DFT results

Compound; Symmetry; Case; Method; Remark; Result; measured
In1 Sc1 Zn1 (112̄0); P6₃mc, No. 186; film 6.7 angstroms in thickness; HISS; doubtful: it includes the strain energy of another functional's geometry; E_surf 1.38 J/m^2; -
Ga1 In1 Zn1; P4/nmm, No. 129; -; DFT-LDA; -; calculated bandgap energy 0.00 eV; -
Au1 Pt12 Sb3; P4/mmm, No. 123; -; OFR2; -; N(E) within ~0.4 eV of E_F 0.556 states/eV per atom; -
alpha-Li₂IrO₃ (010); -; film 8.4 angstroms in thickness; r2SCAN meta-GGA; -; calculated minimum direct energy gap 0.240 eV; bulk Li2IrO3 (C2/m): band gap = 0.34 eV (optical conductivity onset)
Bi1 K1 Se1 Te1; R3m, No. 160; -; PET-OMAD-S (machine-learned potential); -; average volume per atom 32.9 Å^3/atom; -
Hf1 Ir2 Zn1; Fm3̄m, No. 225; point defect V_Hf⁰, 32-atom supercell; HSE06 hybrid DFT; doubtful; N(E) within ~0.4 eV of E_F 0.236 states/eV per atom; -
InAl2BN4; P-42m; neutral N vacancy, 32-atom cell, from the pure elements; r2SCAN meta-GGA; -; E_form 2.74 eV; -
Al1 Ba1 F1 O4 Sr2; I4/mcm, No. 140; point defect Ca_Sr, 1-in-8 replacement; HSE06 hybrid DFT; -; "unit-cell parameter a 6.873 Å; lattice parameter c 11.16 Å; average distance from the dopant site to its 8 nearest neighbors 2.553 Å; change in cell volume per atom -1.167 %"; -